formula	symmetry	system	lab value	method	remark	result
C15 ScAl2	-	+4.5% biaxial strain in the (001) plane	-	DFT-r2SCAN	-	DOS near E_F (about ±0.2 eV) 0.582 states/eV per atom; ΔE vs. the undeformed cell 47.10 meV atom⁻¹; half-trace of the in-plane stress tensor (compression negative) 8.438 GPa
Co3ZnSi5	P3m1, No. 156	+3.6% biaxial strain in the (0001) plane	-	RPBE	doubtful	DOS near E_F (about ±0.2 eV) 0.550 states/eV per atom
Co3Ag	Pmmm	+1.5% biaxial strain in the (001) plane	-	DFT-PBE	-	DOS near E_F (about ±0.2 eV) 1.067 states/eV per atom; Fermi-surface average of v_F 2.865 10⁵ m/s; degree of spin polarisation around E_F -71.55 %; maximum site-projected spin moment 1.729 Bohr magnetons
Co2CCl2	P-3m1, No. 164	-	-	LDA (VWN)	-	DOS near E_F (about ±0.2 eV) 0.724 states/eV per atom; degree of spin polarisation around E_F -45.74 %; maximum site-projected spin moment 0.634 Bohr magnetons
CaCdSn2	P4/mmm, No. 123	-1.2% biaxial strain in the (001) plane	-	DFT (LDA)	-	DOS near E_F (about ±0.2 eV) 0.425 states/eV per atom
InPbS	R-3m, No. 166	-	-	DFT (LDA)	-	DOS near E_F (about ±0.2 eV) 0.497 states/eV per atom
BaSrFeBiSe6	F-43m, No. 216	-	-	DFT-PBE	-	DOS near E_F (about ±0.2 eV) 0.887 states/eV per atom; degree of spin polarisation around E_F -18.25 %; maximum site-projected spin moment 2.687 Bohr magnetons
Ni4AgCuSb2	Pm, No. 6	-	-	DFT-PBE	-	DOS near E_F (about ±0.2 eV) 0.675 states/eV per atom
ZrTiC2	P4/mmm, No. 123	-	-	DFT-PBEsol	-	DOS near E_F (about ±0.2 eV) 0.158 states/eV per atom; Fermi-surface average of v_F 4.990 10⁵ m/s; total energy with respect to the C2/m structure 22.11 meV atom⁻¹
HgIn	R-3m, No. 166	-	-	DFT-r2SCAN	-	DOS near E_F (about ±0.2 eV) 0.412 states/eV per atom; Fermi-surface average of v_F 12.89 10⁵ m/s
MgAl	R-3m, No. 166	-	-	PW91	-	DOS near E_F (about ±0.2 eV) 0.418 states/eV per atom; Fermi-surface average of v_F 11.55 10⁵ m/s
Ta2Nb3N5	P-6m2, No. 187	-	-	DFT-PBEsol	doubtful	DOS near E_F (about ±0.2 eV) 0.084 states/eV per atom
MoIrSi	F-43m, No. 216	-	-	DFT-PBEsol	-	DOS near E_F (about ±0.2 eV) 0.720 states/eV per atom; Fermi-surface average of v_F 3.893 10⁵ m/s; shear modulus (VRH average) 70.38 GPa; VRH-averaged elastic modulus E 192.1 GPa; single-crystal elastic constant C11 306.9 GPa; single-crystal elastic constant C12 202.2 GPa
CoBC	P-6m2, No. 187	-	-	DFT-PBEsol	-	DOS near E_F (about ±0.2 eV) 1.043 states/eV per atom; Fermi-surface average of v_F 1.883 10⁵ m/s; degree of spin polarisation around E_F -86.49 %; maximum site-projected spin moment 1.546 Bohr magnetons
Zr2GeSi3	C2, No. 5	-	-	DFT-r2SCAN	-	DOS near E_F (about ±0.2 eV) 0.309 states/eV per atom
AuCo3Sn4	C2/m, No. 12	-	-	DFT-PBEsol	-	DOS near E_F (about ±0.2 eV) 0.613 states/eV per atom
Na6CSe	P-6m2	-	-	DFT (LDA)	-	DOS near E_F (about ±0.2 eV) 0.174 states/eV per atom
BiGaH6	Fm-3m, No. 225	on the lattice of BiAlH6	-	DFT-PBEsol	-	DOS near E_F (about ±0.2 eV) 0.112 states/eV per atom
L10 iron platinum	P4/mmm, No. 123	+1.6% biaxial strain in the (001) plane	FePt (P4/mmm): ordered moment = 2.8 μB (for Fe, by neutron diffraction, on a bulk sample)	DFT (LDA)	-	DOS near E_F (about ±0.2 eV) 0.748 states/eV per atom; Fermi-surface average of v_F 4.380 10⁵ m/s; degree of spin polarisation around E_F -41.22 %; maximum site-projected spin moment 2.888 Bohr magnetons
B2NSb	P-4m2, No. 115	-	-	PW91	-	DOS near E_F (about ±0.2 eV) 0.348 states/eV per atom; Fermi-surface average of v_F 6.679 10⁵ m/s
VTiCN	R3m	-0.5% uniaxial strain along [0001]	-	DFT (LDA)	-	DOS near E_F (about ±0.2 eV) 0.402 states/eV per atom; Fermi-surface average of v_F 4.499 10⁵ m/s; ΔE vs. the undeformed cell 0.362 meV atom⁻¹; stress along the uniaxial loading direction (positive for tension) -2.500 GPa
WMoAgAl5	P4/mmm, No. 123	+2.4% biaxial strain in the (100) plane	-	DFT-PBEsol	-	DOS near E_F (about ±0.2 eV) 0.221 states/eV per atom
AgIn2Sn2	Fmm2, No. 42	at 4 GPa	-	BLYP	-	DOS near E_F (about ±0.2 eV) 0.444 states/eV per atom
ZrTaVSi6	P2, No. 3	+1.5% uniaxial strain along [010]	-	DFT-r2SCAN	-	DOS near E_F (about ±0.2 eV) 0.267 states/eV per atom; ΔE vs. the undeformed cell 4.005 meV atom⁻¹; stress along the uniaxial loading direction (positive for tension) 5.947 GPa
Pb2NiN2	I4/mmm, No. 139	at 12 GPa	-	rev-vdW-DF2	-	DOS near E_F (about ±0.2 eV) 0.802 states/eV per atom
Hf5MoC4	P-3m1, No. 164	-	-	DFT-PBE	-	DOS near E_F (about ±0.2 eV) 0.382 states/eV per atom
Ga2NAs	R3m, No. 160	+2.25% shear strain between [11-20] and [0001]	-	DFT-PBE	-	DOS near E_F (about ±0.2 eV) 0.142 states/eV per atom; ΔE vs. the undeformed cell 1.143 meV atom⁻¹; τ_shear 0.935 GPa
Ni2AlAs	Pmc21, No. 26	-	-	r2SCAN+rVV10	-	DOS near E_F (about ±0.2 eV) 0.323 states/eV per atom
WMo2	Fmmm, No. 69	on the lattice of NbMo2	-	DFT-PBE	-	DOS near E_F (about ±0.2 eV) 0.564 states/eV per atom; Fermi-surface average of v_F 7.223 10⁵ m/s; shear modulus (VRH average) 114.4 GPa; VRH-averaged elastic modulus E 295.7 GPa; direction-averaged Drude plasma frequency 7.427 eV; orientation-averaged ρλ product 7.509 10⁻¹⁶ Ω m²
KCdI3	Pm-3m	-	-	WC	-	DOS near E_F (about ±0.2 eV) 0.356 states/eV per atom
Nb2Mo2CO3	P3m1	-	-	vdW-DF	-	DOS near E_F (about ±0.2 eV) 0.528 states/eV per atom
VSnSe4	P2/m, No. 10	+1.2% uniaxial strain along [001]	-	DFT (LDA)	-	DOS near E_F (about ±0.2 eV) 0.577 states/eV per atom; degree of spin polarisation around E_F 21.23 %; maximum site-projected spin moment 0.653 Bohr magnetons